Simulation summary

When a (100)-oriented surface of CaPdCuGa2 in I-4m2 (slab thickness = 4.2 Å) is calculated with r²SCAN, the calculated bandgap energy is 0.00 eV.
When the (010) surface of BeZnTe2 in Pna21 (8.2 Å film) is calculated with HSE12, the calculated bandgap energy is 3.36 eV.
When the (001) surface of Mg5ZnGa6 in Immm (12.7 Å film) is calculated with HSE, the calculated bandgap energy is 0.00 eV.
We ran rVV10 on digallium pentatelluride in C2/m and found that its calculated bandgap energy is 0.33 eV. Experimentally, Ga2Te5 (I4/m) has a smallest direct gap of 1.36 eV (film, optical absorption corrected for scattering).
We ran HSE on a (10-10)-oriented surface of MnNi3Ga2 in P-3m1 (slab thickness = 7.0 Å) and found that its calculated bandgap energy is 0.00 eV.
We ran HISS on a (100)-oriented surface of YTi2Al4 in I4/mmm (slab thickness = 3.4 Å) and found that its calculated bandgap energy is 0.00 eV.
We ran GAM on the (110) surface of Sc2TiZn3 in P4/mmm (4.6 Å film) and found that its calculated bandgap energy is 0.00 eV.
We ran GGA-PBEsol on the (11-20) surface of AgCl in R3m (10.4 Å film) and found that its calculated bandgap energy is 1.52 eV. Measurements on bulk AgCl (Fm-3m) find a band gap of 3.2 eV (indirect).
We ran HISS on a (110)-oriented surface of CrPd4 in I4/m (slab thickness = 8.6 Å) (remark: not the ground state) and found that its calculated bandgap energy is 0.00 eV.
We ran GGA-PBEsol on the (001) surface of celestine (SrSO4) in Pnma (6.9 Å film) and found that its calculated bandgap energy is 5.35 eV.
We ran r²SCAN on a (11-20)-oriented surface of diyttrium carbide in P-3m1 (slab thickness = 7.1 Å) and found that its calculated bandgap energy is 0.00 eV. Measurements on bulk Y2C (R-3m) find a band gap of 0 eV (metallic, no gap).
When platinum disulfide in R-3m is calculated with evGW0@r2SCAN, the calculated bandgap energy is 1.69 eV. As measured, PtS2 (P-3m1) has a band gap of 0.7 eV (powder, quoted from Hulliger).
We ran HSE on a (10-10)-oriented surface of Ca3AuIn3Ge2 in P-62m (slab thickness = 6.3 Å) and found that its calculated bandgap energy is 0.00 eV.
We ran r²SCAN on InGa3Al2N3AsP2 in P1 and found that its calculated bandgap energy is 0.00 eV.
We ran GGA-PBEsol on a (100)-oriented surface of Ta3Al2 in P4/mbm (slab thickness = 6.9 Å) and found that its calculated bandgap energy is 0.00 eV.
When a (100)-oriented surface of BaZn2InSn in P4/nmm (slab thickness = 9.3 Å) is calculated with r2SCAN+SOC, the calculated bandgap energy is 0.00 eV.
When Au4In3Sb3 in P3m1 is calculated with HSE, the calculated bandgap energy is 0.00 eV.
When Fe3Co2Pt4Ni in Pmm2 is calculated with PBEsol+DMFT, the calculated bandgap energy is 0.00 eV.
We ran BEEF-vdW on RuCoZn6 in Pmm2 and found that its calculated bandgap energy is 0.00 eV.
We ran HISS+SOC on HfTa2WC4 in P2/m and found that its calculated bandgap energy is 0.00 eV.
When a (100)-oriented slab of SrCo2Ga2 (thickness ≈ 10 Å) is calculated with BEEF-vdW, the calculated bandgap energy is 0.00 eV.
When a (100)-oriented surface of ScIrGa in Pnma (slab thickness = 12.6 Å) is calculated with HISS, the calculated bandgap energy is 0.00 eV.
When MgMnBi2S4Cl2 in C2/m is calculated with N12-SX (remark: not the ground state), the calculated bandgap energy is 2.25 eV.
When a (110)-oriented slab of Pt8Pd (slab thickness ca. 12 Å, Miller indices {100} in the underlying cubic lattice, Ir substitution at the outermost Pt positions) is calculated with HSE12s, the calculated bandgap energy is 0.00 eV.
We ran r²SCAN on a (100)-oriented surface of MgSnP in P4/nmm (slab thickness = 8.8 Å) and found that its calculated bandgap energy is 0.00 eV.
When a (001)-oriented slab of NiHfAs2 (thickness ≈ 13 Å, indices referred to the ordered cell) is calculated with HSE, the calculated bandgap energy is 0.00 eV.
We ran HSE on a (110)-oriented surface of ordered CoGa0.8Al0.2 in P4/mmm (slab thickness = 4.0 Å) and found that its calculated bandgap energy is 0.00 eV.
We ran rVV10 on a sheet of MgBi2F12 in P-1 (2 layers) and found that its calculated bandgap energy is 2.19 eV.
We ran HISS on a (010)-oriented surface of EuIrSn2 in Cmcm (slab thickness = 16.5 Å) and found that its calculated bandgap energy is 0.00 eV.
We ran HSE on CoNiPt2Se8 in P1 and found that its calculated bandgap energy is 0.00 eV.
When a (10-10)-oriented surface of ScZrIn in P63/mmc (slab thickness = 4.3 Å) is calculated with r2SCAN+D3(BJ)-ATM, the calculated bandgap energy is 0.00 eV.
When a (110)-oriented surface of Ti2Fe in I4/mmm (slab thickness = 6.3 Å) is calculated with HSE12, the calculated bandgap energy is 0.00 eV.